Calculated properties

Calculations on NaMn₄V₃O₁₂ (Im3̄, #204) with PBE+U yield an average volume per atom of 10.5 Å3/atom.
With DFT-r2SCAN, we obtain for HfZrO₄ (P4̄m2, #115) (remark: doubtful) a mh* (harmonic average over directions) of 1.560 m0.
Calculations on CrPtTe4 (P-3m1) with DFT-PBEsol yield a magnetic moment per atom of 0.46 μB per atom.
Calculations on Hf₂RuNi (P4/mmm, #123) (+2% (001) biaxial strain) with LDA+SOC yield a DOS within ~0.2 eV of EF of 0.736 states/eV per atom.
With PBE+D3(BJ), we obtain for Sn₂S₂SeTe (P3m1, #156) (remark: doubtful) an average volume per atom of 25.2 Å3/atom.
Experiment gives Ag (P63/mmc) a = 2.93, c = 4.79 Å (diffraction). Experiment gives Ag (Fm-3m) a density of 10.5 g/cm³ (pure). With DFT-PBEsol, we obtain for 2H-Ag a calculated density of 10.73 g/cm3, an average distance from each atom to its closest neighbor of 2.868 Å, a unit-cell parameter a of 2.870 Å, a c of 4.681 Å and a ⟨dNN⟩ (Ag site, 12-fold coordination) of 2.869 Å.
With PET-OMat-S (machine-learned potential), we obtain for FeCoPt2 (Fm-3m) (remark: not the ground state) an average volume per atom of 13.8 Å3/atom.
Calculations on L12 Au₃Ni (at 4 gigapascals) with DFT-PBE (remark: without LO-TO splitting) yield a highest-frequency Γ mode without LO–TO splitting of 172 1/cm.
Calculations on GeSi₃O₈ (P3m1, #156) with HSE06@PBE yield a computed energy band gap of 6.66 eV.
Calculations on HfTi₂N₃ (P3̄m1, #164) with SevenNet-l3i5 (machine-learned potential) yield an average volume per atom of 10.3 Å3/atom.
With PBE+D3(BJ), we obtain for Ta₃Nb₃Br₁₆ (Cm, #8) (+1% (001) biaxial strain) an E(ε) − E(0) of 1.781 meV per atom and a direction-averaged in-plane stress σip (positive for tension) of 1.208 GPa.
Calculations on rhombohedral LaGaO3 (R-3c) (-1.5% biaxial strain in the (0001) plane) with PET-OMAD-S (machine-learned potential) yield a lowest zone-center optical phonon frequency (negative if imaginary) of 103.0 1/cm.